First-principles data

Task: estimate the EAM (force field) result for AlAg$_4$ (space group Immm).
Answer: volume 17 Å³/atom

Q: What does vdW-DF-cx give for Co$_5$Si (space group Cmmm) (remark: doubtful: it includes the strain energy of another functional's geometry)?
A: The formation energy is -0.2 eV/atom.

Q: What does GGA-PBEsol give for Cu$_3$Hf$_2$Sc (space group P4/mmm)?
A: The resistivity times mean free path, ρλ (in the basal plane) is 7.838 10⁻¹⁶ Ω m², the resistivity times mean free path, ρλ (along c) is 11.97 10⁻¹⁶ Ω m² and the Poisson's ratio (Hill average) is 0.374.

Q: What does r²SCAN+D3(BJ)+SOC give for Ag2ZnSnS4 (space group I-42m)?
A: The calculated band gap is 0.7 eV.

Task: estimate the HISS result for In7PAs6 (space group R3m) (-2% uniaxial strain along [11-20]).
Answer: calculated band gap 0.9 eV

Task: estimate the r²SCAN result for B20 nickel monosilicide ([001] axis strained uniaxially by +1.2%).
Answer: volume 11 Å³/atom
As measured, unstrained NiSi (Pnma) has a volume of 12.15 Å³/atom (diffraction).

Q: What does DD-RSH-CAM give for delafossite copper(I) aluminate (space group R$\bar{3}$m)?
A: The calculated band gap is 4.3 eV.

Q: What does mBEEF give for HgPdTl$_2$Br$_6$ (space group C2/m) (remark: doubtful: it includes the strain energy of another functional's geometry)?
A: The formation energy is -0.8 eV/atom.

Task: estimate the rev-vdW-DF2 result for copper indium ditelluride (space group Pmn2$_1$) (remark: doubtful: it includes the strain energy of another functional's geometry).
Answer: formation energy -0.2 eV/atom
When CuInTe2 (I-42d) is measured, the formation enthalpy is -107.1 kJ/mol.

Q: What does GGA-PBEsol give for TlGaCu$_2$S$_4$ (space group I$\bar{4}$2m)?
A: The lowest optical phonon at the zone centre (negative if imaginary) is 60.03 cm⁻¹.

Q: What does r²SCAN give for GaB4N3P2 (space group Cm)?
A: The lowest optical phonon at the zone centre (negative if imaginary) is -91.39 cm⁻¹.

Task: estimate the GGA-PBEsol result for zinc(II) oxide (-1% biaxial strain parallel to (10$\bar{1}$0)) (remark: without LO-TO splitting).
Answer: highest zone-center phonon 534 cm-1
In the lab, unstrained ZnO (P63mc) shows a highest zone-centre phonon of 551.7 cm⁻¹ (single crystal, 10 K, inelastic neutron scattering).